Simulation summary

According to PET-OMAD-S (machine-learned potential), Zr4RhGe [I422] has a ΔEf of -0.65 eV per atom. According to OFR2, BeZn3Te4 [I-42m] (+1% biaxial strain in the (001) plane) has a V/N of 26.5 A^3/atom. At the PBEsol level, RbLi2InBr6 [R-3] shows a bulk modulus B0 of 13 GPa. At the PBEsol level, half-Heusler TaRuSb (uniaxial strain ∥ [001]: +1.2%) shows a strain energy per atom of 1.580 meV atom⁻¹ and a uniaxial stress (+ tensile, − compressive) of 2.293 GPa. According to MACE-MPA-0 (machine-learned potential), VMoSe4 [P-6m2] (remark: doubtful: it includes the strain energy of another functional's geometry) has a ΔEf of -0.68 eV per atom. At the r²SCAN level, Zn2AlGa3O8 [R-3m] shows a ΔEf of -2.23 eV per atom. According to PET-OMAD-S (machine-learned potential), CaMgSi2Ge [Pm] has a polycrystalline shear modulus in the Voigt-Reuss-Hill approximation of 15.86 GPa, an aggregate Young's modulus Y (VRH) of 42.88 GPa, a maximum zone-centre vibrational frequency of the computational cell of 400.4 cm^-1, a mixing enthalpy with respect to Pmn21 CaMgSi3 and Pmn21 CaMgGe3 of 10.41 meV atom⁻¹, a Poisson's ratio from the Hill-averaged bulk and shear moduli of 0.351 and a longitudinal sound velocity vl (polycrystalline) of 4.967 km/s. At the PBEsol level, ZrNbMoIr [F-43m] shows a near-Fermi-level density of states (DOS, window half-width ≈ 0.2 eV) of 0.449 states/eV per atom, a ⟨vF⟩ of 3.631 10⁵ m/s, a polycrystalline shear modulus in the Voigt-Reuss-Hill approximation of 100.4 GPa, an aggregate Young's modulus Y (VRH) of 262.5 GPa, a C11 of 406.1 GPa and a C12 of 137.0 GPa. At the PET-OMat-S (machine-learned potential) level, Cd2Hg3S3Se2 [Imm2] (-1.2% biaxial strain parallel to (001)) shows a lowest optical phonon frequency at Γ (imaginary shown as negative) of 22.23 cm^-1. At the PBEsol level, KAlS2 [R-3m] shows an elastic Debye temperature θD of 442.8 K. In experiments on Ba2BiNbO6 (double perovskite, R-3), the smallest direct gap is 3.24 eV (film, UV-vis transmission and reflection). According to HSE06, Ba2BiNbO6 [C2/m] (uniaxially strained by +1.6% along [001], zero transverse strain) has a calculated minimum direct band gap of 3.104 eV. Experiment gives KAs4O6I (P6/mmm) a volume of 18.35 Å³/atom (diffraction). According to PET-MAD-S 1.6 (machine-learned potential), KAs4O6I [P6/mmm] has a V/N of 18.7 A^3/atom. At the PET-MAD-S 1.6 (machine-learned potential) level, Rb2NbSeBr5 [I4mm] shows a bulk modulus B0 of 14 GPa. At the rVV10 level, ZrPtS2Se2 [P3m1] shows a lowest optical phonon frequency at Γ (imaginary shown as negative) of 29.09 cm^-1. According to PBEsol, Zn3S2Se [P3m1] (+3% biaxial strain in the (0001) plane) has a unit cell dimension a of 3.970 Å, a lattice parameter c of 9.273 Å, a ρ of 4.451 g/cm³, an average nearest-neighbour interatomic distance of 2.355 Å, a minimum first-shell coordination distance d_min of Se of 2.437 Å and a maximum distance from Se to its first-shell neighbors of 2.445 Å. At the MACE-MPA-0 (machine-learned potential) level, Ca2LaBiO6 [C2/m] shows a V/N of 15.6 A^3/atom. At the PBEsol level, IrPt3Sn8 [Pm-3m] shows a V/N of 22.0 A^3/atom. At the B3LYP+SOC level, HgZn3Se4 [P-43m] shows a lowest optical phonon frequency at Γ (imaginary shown as negative) of 43.16 cm^-1. At the MACE-MPA-0 (machine-learned potential) level, CaLa2SnO6 [R3] shows a bulk modulus B0 of 98 GPa. At the LDA level, Al4P2AsSb [R3m] (under 4 GPa pressure) shows a V/N of 21.5 A^3/atom. According to GFN1-xTB (tight binding), In2Ga2As3Sb [P3m1] (+1% biaxial strain in the (0001) plane) (remark: without LO-TO splitting) has a highest Γ-point phonon frequency of 243 cm^-1. At the BEEF-vdW level, Ta2W2Se6TeS [Cm] shows a V/N of 23.4 A^3/atom. According to PET-MAD-S 1.6 (machine-learned potential), coloradoite (HgTe) (uniaxial strain ∥ [110]: -1%) has a strain energy per atom of 0.358 meV atom⁻¹ and a uniaxial stress (+ tensile, − compressive) of -0.318 GPa. According to r2SCAN+D3(BJ)-ATM, ScF3 [Pm-3m] has a static relative permittivity of 7.4. At the MACE-MPA-0 (machine-learned potential) level, Ca4ZnO5 [I4] shows a ΔEf of -2.73 eV per atom. According to HSE06, CaCoPtO6 [P312] (on the lattice of CaIrPtO6) (remark: doubtful: the run may have ended in a false, metastable or unconverged electronic or spin state) has a calculated electronic band gap of 0.00 eV. At the LAK level, TaNbW2 [Fm-3m] shows a near-Fermi-level density of states (DOS, window half-width ≈ 0.2 eV) of 0.806 states/eV per atom and a ⟨vF⟩ of 6.156 10⁵ m/s. According to PBEsol, Pt3Pd3Ag3InGa2 [Cmm2] has a near-Fermi-level density of states (DOS, window half-width ≈ 0.4 eV) of 0.284 states/eV per atom, a polycrystalline shear modulus in the Voigt-Reuss-Hill approximation of 50.29 GPa, an aggregate Young's modulus Y (VRH) of 137.2 GPa, a maximum zone-centre vibrational frequency of the computational cell of 215.2 cm^-1, a mixing enthalpy with respect to P4mm PtPdAgGa and P4mm PtPdAgIn of 21.57 meV atom⁻¹ and a Poisson's ratio from the Hill-averaged bulk and shear moduli of 0.364. According to PBEsol, KLiAgVTe4 [I-4] has a ΔEf of -0.38 eV per atom. According to HSE06, ZrTiPt2Si2 [P-4m2] has a calculated electronic band gap of 1.64 eV. According to HSE03+SOC, CoNiSn2 [P-3m1] has a near-Fermi-level density of states (DOS, window half-width ≈ 0.2 eV) of 0.462 states/eV per atom and a ⟨vF⟩ of 7.546 10⁵ m/s. According to r²SCAN, ScInAl2N4 [P-4m2] (under 5 GPa pressure) has a volume change of -2.687 %.